Ta2Si (No. 140) (+2.4% equibiaxial strain in (110), other strain components zero) was studied in HSE06 (remark: without LO-TO splitting), where its ω_max(Γ) equals 407 cm⁻¹.
V2NbHfC4 (No. 65) was studied in PBEsol (remark: without LO-TO splitting), where its ω_max(Γ) equals 803 cm⁻¹.
SnBa2S4 (No. 40) was studied in MACE-MPA-0 (machine-learned potential) (remark: without LO-TO splitting), where its ω_max(Γ) equals 328 cm⁻¹.
ordered InP0.6As0.4 (No. 44) was studied in GFN1-xTB (tight binding) (remark: without LO-TO splitting), where its ω_max(Γ) equals 343 cm⁻¹.
In the lab, unstrained AlSb (F-43m) shows a highest zone-centre phonon of 319 cm⁻¹ (infrared reststrahlen reflectivity). Within LDA, AlSb (P63/mmc) (-2% biaxial strain in the (0001) plane) (remark: without LO-TO splitting) is found to have an ω_max(Γ) of 238 cm⁻¹.
Within PBEsol, TaRh2Cu (P4/mmm) (remark: without LO-TO splitting) is found to have an ω_max(Γ) of 236 cm⁻¹.
Within PET-OMAD-S (machine-learned potential), Sr2Al3 (Fdd2) (remark: without LO-TO splitting) is found to have an ω_max(Γ) of 319 cm⁻¹.
Within r²SCAN, AlIn2Sb3 (No. 156) (in the In2GaSb3 lattice) (remark: without LO-TO splitting) is found to have an ω_max(Γ) of 317 cm⁻¹.
Within HSE06, LaZnSn2 (P4/nmm) (remark: without LO-TO splitting) is found to have an ω_max(Γ) of 169 cm⁻¹.
Within PBEsol, CrNb4 (No. 166) (remark: without LO-TO splitting) is found to have an ω_max(Γ) of 231 cm⁻¹.
ScZrRuCo (P4mm) (+2.4% biaxial strain in the (100) plane) was studied in PBEsol (remark: without LO-TO splitting), where its ω_max(Γ) equals 286 cm⁻¹.
ordered Cd0.2Zn0.8S0.6Te0.4 (No. 160) (under 2 GPa) was studied in HSE06 (remark: without LO-TO splitting), where its ω_max(Γ) equals 343 cm⁻¹.
ordered Ta1.5Nb0.5Re (No. 123) was studied in HSE06 (remark: without LO-TO splitting), where its ω_max(Γ) equals 245 cm⁻¹.
SnNi2Zr2 (No. 65) was studied in HSE06 (remark: without LO-TO splitting), where its ω_max(Γ) equals 251 cm⁻¹.
LaNiO2 (P4/mmm) (-2.4% biaxial strain in the (001) plane) was studied in PET-OMat-S (machine-learned potential) (remark: without LO-TO splitting), where its ω_max(Γ) equals 601 cm⁻¹.
Within PBEsol, InScAg2S4 (No. 82) ([001], [100] shear strain component = +3.6%) (remark: without LO-TO splitting) is found to have an ω_max(Γ) of 349 cm⁻¹.
Within r2SCAN+D3(BJ), CF5NS2 (No. 2) (under 4 GPa) (remark: without LO-TO splitting) is found to have an ω_max(Γ) of 1987 cm⁻¹.
K2AuAs (Cmcm) was studied in PET-OMAD-S+D3(BJ) (machine-learned potential) (remark: without LO-TO splitting), where its ω_max(Γ) equals 225 cm⁻¹.
Within rev-vdW-DF2, SnSTe (No. 12) ((100) biaxial strain, ε = +0.8%) (remark: without LO-TO splitting) is found to have an ω_max(Γ) of 257 cm⁻¹.
Within r2SCAN+D3(BJ), AsCl2Br (No. 1) (remark: without LO-TO splitting) is found to have an ω_max(Γ) of 361 cm⁻¹.
Within PBEsol, TaLaBa2O6 (No. 148) ((10-10) biaxial strain, ε = -2.4%) (remark: without LO-TO splitting) is found to have an ω_max(Γ) of 785 cm⁻¹.
VW2Al3 (No. 123) was studied in PBEsol (remark: without LO-TO splitting), where its ω_max(Γ) equals 359 cm⁻¹.
Within HSE06, CuAl2-type CuIn2 ([001], [100] shear strain component = +3%) (remark: without LO-TO splitting) is found to have an ω_max(Γ) of 168 cm⁻¹.
In the lab, unstrained HfSe3 (P21/m) shows a highest zone-centre phonon of 295 cm⁻¹ (298 K, Ag mode, Raman). Within rVV10, HfSe3 (No. 11) (uniaxially strained by +1.5% along [010], zero transverse strain) (remark: without LO-TO splitting) is found to have an ω_max(Γ) of 261 cm⁻¹.